Calculated properties

Calculations on SnBrI [Pnma] (biaxially strained by +0.5% in the (001) plane) with r2SCAN+rVV10 yield an a-axis length of 8.907 Å, a lattice constant b of 4.390 Å, a lattice constant c of 10.56 Å, a calculated density of 5.235 g/cc, a ⟨d_NN⟩ of 2.867 Å and a shortest I–neighbor distance in the first coordination shell of 3.072 Å. With DFT-r2SCAN, we obtain for ScHfTi2N4 [P2/m] an a-axis length of 5.351 Å, a lattice constant b of 3.098 Å, a lattice constant c of 5.360 Å, a calculated density of 7.437 g/cc, a ⟨d_NN⟩ of 2.170 Å and a conventional unit cell angle β of 109.5 deg. Calculations on post-perovskite alumina with DFT-r2SCAN yield an a-axis length of 2.647 Å, a lattice constant b of 8.842 Å, a lattice constant c of 6.961 Å, a calculated density of 4.156 g/cc and a ⟨d_NN⟩ of 1.861 Å. Experimentally, Al2O3 (phase not stated) has a density of 4 g/cm³ (fibre). Calculations on CoCuSn [I4mm] (at 8 GPa) with DFT-r2SCAN yield an a-axis length of 3.199 Å, a lattice constant c of 7.954 Å, a calculated density of 9.839 g/cc, a ⟨d_NN⟩ of 2.576 Å and a mean bond length between the Sn site and its 14 nearest neighbours of 2.798 Å. With DFT-r2SCAN, we obtain for TiCu2Zn [P4/mmm] an a-axis length of 2.817 Å, a lattice constant c of 6.691 Å, a calculated density of 7.518 g/cc and a ⟨d_NN⟩ of 2.566 Å. With r2SCAN+D3(BJ), we obtain for HfZr2PtSe8 [P2/m] an a-axis length of 6.135 Å, a lattice constant b of 3.767 Å, a lattice constant c of 12.54 Å, a calculated density of 6.807 g/cc and a ⟨d_NN⟩ of 2.616 Å. With DFT-r2SCAN, we obtain for HfAgSi2 [P4/nmm] an a-axis length of 3.764 Å, a lattice constant c of 9.388 Å, a calculated density of 8.552 g/cc and a ⟨d_NN⟩ of 2.691 Å. With DFT-HSE06, we obtain for PbCdSTe [R3m] (at 1.5 gigapascals) an a-axis length of 4.218 Å, a lattice constant c of 41.14 Å, a calculated density of 7.535 g/cc, a ⟨d_NN⟩ of 2.924 Å, a shortest Cd–neighbor distance in the first coordination shell of 2.787 Å and a longest Cd–X distance (X = first-shell neighbor) of 3.016 Å. Calculations on MgCu7S5Se3 [P3m1] with DFT-r2SCAN yield an a-axis length of 3.740 Å, a lattice constant c of 24.96 Å, a calculated density of 4.758 g/cc, a ⟨d_NN⟩ of 2.272 Å, a shortest Se–neighbor distance in the first coordination shell of 2.351 Å and a longest Se–X distance (X = first-shell neighbor) of 2.482 Å. Calculations on Ta4WMo3 [Pmmm] with DFT-r2SCAN yield an a-axis length of 3.221 Å, a lattice constant b of 4.560 Å, a lattice constant c of 9.103 Å, a calculated density of 14.85 g/cc and a ⟨d_NN⟩ of 2.785 Å. With DFT-HSE06, we obtain for wurtzstannite Cu2HgGeS4 (at 12 gigapascals) an a-axis length of 7.438 Å, a lattice constant b of 6.254 Å, a lattice constant c of 6.122 Å, a calculated density of 6.164 g/cc, a ⟨d_NN⟩ of 2.216 Å and a shortest Ge–neighbor distance in the first coordination shell of 2.171 Å. When Cu2HgGeS4 (Pmn21) is measured, a = 7.688, b = 6.556, c = 6.314 Å (X-ray powder diffraction, on the paper's own axes). When Cu2HgGeS4 (wurtz-stannite, Pmn21) at ambient pressure is measured, the density is 5.526 g/cm³ (300 K, X-ray). With DFT-r2SCAN, we obtain for IrAuS4 [P2/m] an a-axis length of 4.545 Å, a lattice constant b of 3.564 Å, a lattice constant c of 7.018 Å, a calculated density of 7.560 g/cc, a ⟨d_NN⟩ of 2.292 Å and a conventional unit cell angle β of 91.57 deg.